CdHf₅ in P6̄2m by SevenNet-0 (machine-learned potential) → bulk modulus B 95 GPa
Y₂Sc₂GaN₅ in R3m by SevenNet-l3i5 (machine-learned potential) → bulk modulus B 185 GPa
MgCoTe2 in P-4m2 by revPBE (remark: not the ground state; doubtful) → bulk modulus B 37 GPa
ordered In₀.₅Al₀.₅N in R3m by PET-OMAD-S (machine-learned potential) → bulk modulus B 159 GPa
AlPO4 in I-4 by DFT-PBEsol → bulk modulus B 19 GPa; vs measured: AlPO4 (berlinite, P3121): bulk modulus 29.3 GPa (298 K, adiabatic, constant electric field)
B2 MgAg in Pm-3m by DFT-PBEsol → bulk modulus B 73 GPa; vs measured: bulk modulus 64.8 GPa (beta', single crystal, 350 K, from single-crystal elastic constants)
ScAlP₂ in R3m by PET-OMat-S (machine-learned potential) → bulk modulus B 67 GPa
Mg₃Ag₂S₄ in P4̄3m by PBE+D3(BJ) → bulk modulus B 54 GPa
Hg2SeTe in R3m by DFT (r2SCAN) → bulk modulus B 44 GPa
rock-salt SnS in Fm-3m by PET-OMat-S (machine-learned potential) → bulk modulus B 53 GPa; vs measured: SnS (Pnma): bulk modulus 36.6 GPa (synchrotron powder XRD under pressure)
ordered Mn₃Sn₀.₅Ge₀.₅ in P4/mmm by SevenNet-l3i5 (machine-learned potential) (remark: not the ground state) → bulk modulus B 102 GPa
antiperovskite Sc₃InN in Pm3̄m by DFT (LDA) → bulk modulus B 124 GPa